First-principles data

PBE0@PBE run on kyanite (Al₂SiO₅), uniaxial [100] strain of -2.4% finished: theoretical minimum vertical band gap = 8.734 eV [experiment: unstrained Al2SiO5 (kyanite, P-1): band gap 9.4 eV (300 K, normal-incidence specular reflectance)]
PBE0 run on AlGa₄P₃As₂ [Imm2] finished: theoretical minimum vertical band gap = 2.679 eV
TPSS run on B8 MgTe, +4.5% biaxial strain parallel to (0001), zero out-of-plane strain finished: theoretical minimum vertical band gap = 1.333 eV [experiment: unstrained MgTe (F-43m): band gap 3.5 eV (quoted in the Experimental column of Table 1)]
B3LYP run on ZnCd₂PbSe₄ [Cm], biaxial ε∥ = -0.8%, (010) plane finished: theoretical minimum vertical band gap = 2.242 eV
CAM-B3LYP run on KPH [P1] finished: theoretical minimum vertical band gap = 5.589 eV
HSE06 hybrid DFT run on CoNaRb₂H₆ [P3̄m1], strained +2.4% in shear between [0001] and [11̄00] finished: theoretical minimum vertical band gap = 4.181 eV, median energy of optical transitions = 8.261 eV, total energy per atom referenced to zero strain = 0.146 meV per atom, shear stress component = 0.113 GPa
HSE06+D3(BJ) run on C₂₃H₁₂F₃NO₆S₄ [P1̄], at 2 gigapascals (remark: doubtful: the cell isn't fully relaxed) finished: theoretical minimum vertical band gap = 1.636 eV, orientationally averaged effective hole mass (harmonic average) = 3.884 m0
HSE12s run on TlKO [C2/m], uniaxial [100] strain of +0.8% finished: theoretical minimum vertical band gap = 2.572 eV